First-principles data

MgZnO2 (R-3m) by PBE+D3 => calculated band gap 2.58 eV [lab value: MgZnO2 (alloy, P63mc): band gap 4.5 eV (film)]
ordered MgSi0.25Ge0.75N2 (P1) by DFT (PBE) (remark: doubtful) => hole mass (harmonic mean over directions) 2.160 m_e
AuNiSn8 (C222), uniaxially strained by -2.25% along [010] by DFT (PBEsol) => calculated band gap 0.00 eV
Na2O11Sb4 (R-3c), +1% (10-10) biaxial strain by DFT (PBEsol) => volume 12.1 Å³/atom
BaBr2 (Fm-3m), lattice parameters set to BaCl2 values by DFT (PBE) => mean distance to the nearest neighbour 3.201 Å, mean distance from the Br site to its 4 nearest neighbours 3.201 Å
Fe3Mn2Ni7 (Pmmm) by MACE-MPA-0 (machine-learned potential) (remark: without LO-TO splitting) => highest zone-center phonon 272 cm-1
CoAg3 (Pmmm) by EAM (force field) (remark: without LO-TO splitting) => highest zone-center phonon 205 cm-1
Ba2O6RuTa (Fm-3m) by SevenNet-0 (machine-learned potential) (remark: without LO-TO splitting) => highest zone-center phonon 730 cm-1
MgHfSi2O7 (C2) by LAK (remark: doubtful: it includes the strain energy of another functional's geometry) => formation energy -3.34 eV/atom
CdO2Sn (P4mm) by LDA+U => electron effective mass 0.32 m_e
GeSc4Te7 (P-3m1) by DFT (PBEsol) => electron effective mass 0.65 m_e
AgFLuP (R3m) by HSE06@PBE => calculated smallest direct gap 1.559 eV
BN (Fmm2), -1.2% (010) biaxial strain by DFT-LDA => calculated smallest direct gap 4.540 eV [lab value: BN (hexagonal (layered), P63/mmc): smallest direct gap 6.42 eV (film, 300 K, photocurrent excitation spectroscopy)]
CoGe2Pt3Si2 (Pm) by MACE-MPA-0 (machine-learned potential) => shear modulus (Hill average) 63.25 GPa, Young's modulus (Hill average) 168.9 GPa, Poisson's ratio (Hill average) 0.336, longitudinal speed of sound in a polycrystal 4.694 km/s, transverse speed of sound in a polycrystal 2.335 km/s, elastic Debye temperature 315.4 K
Au3Sn2Sb2 (Cm) by PET-OMat-S (machine-learned potential) => formation energy -0.07 eV/atom
LiBiSn2O6 (R3) by AM05 => electron effective mass 0.99 m_e